We ran revPBE on chalcopyrite copper gallium disulfide and found that its highest phonon at Γ with LO-TO splitting is 357 cm⁻¹. We ran DFT-LDA on PtHg intermetallic (space group No. 123) and found that its lattice constant a is 2.952 Å and its lattice constant c is 3.841 Å. In the lab, it shows a = 2.971, c = 3.825 Å (diffraction). We ran HSE on CsMnBr3 (space group P63/mmc) (remark: in its own antiferromagnetic order) and found that its net moment is 0.00 μB per atom. When GdIn3 intermetallic (space group No. 221) is calculated with LAK, the spin moment of Gd is 7.17 μB. When Cu2ZnSiS4 (space group Pmn21) is calculated with rVV10, the energy of formation is -0.59 eV per atom. When mercuric sulfate (space group No. 31) is calculated with SCAN, the volume is 12.8 Å³ per atom. In experiments on it, the volume is 12.59 Å³/atom (diffraction). When gamma-copper iodide (on the r2SCAN+rVV10 structure) is calculated with GGA-PBEsol (remark: on the structure from r²SCAN+rVV10), the electronic permittivity is 6.66. Measurements on it find an electronic permittivity of 5.5 (optical dielectric constant). When calcium hexaboride (space group No. 221) is calculated with optB86b-vdW, the volume is 10.1 Å³ per atom. As measured, CaB6 (Pm-3m) has a volume of 10.17 Å³/atom (diffraction). We ran r²SCAN0 on CeOs4P12 (space group Im-3) and found that its volume is 15.3 Å³ per atom. We ran GGA-PBEsol on CsInCl3 (cesium indium chloride) (space group No. 87) and found that its volume is 31.1 Å³ per atom. When aluminium chloride (space group No. 12) is calculated with r²SCANh, the lattice constant a is 5.954 Å, the lattice constant b is 10.308 Å, the lattice constant c is 6.372 Å and the cell angle β is 107.55 degrees. Experiment gives it a = 5.914, b = 10.234, c = 6.148 Å (diffraction structure refinement, on the paper's own axes). When cubic BZO is calculated with HSE06+D3, the bulk modulus is 174 GPa.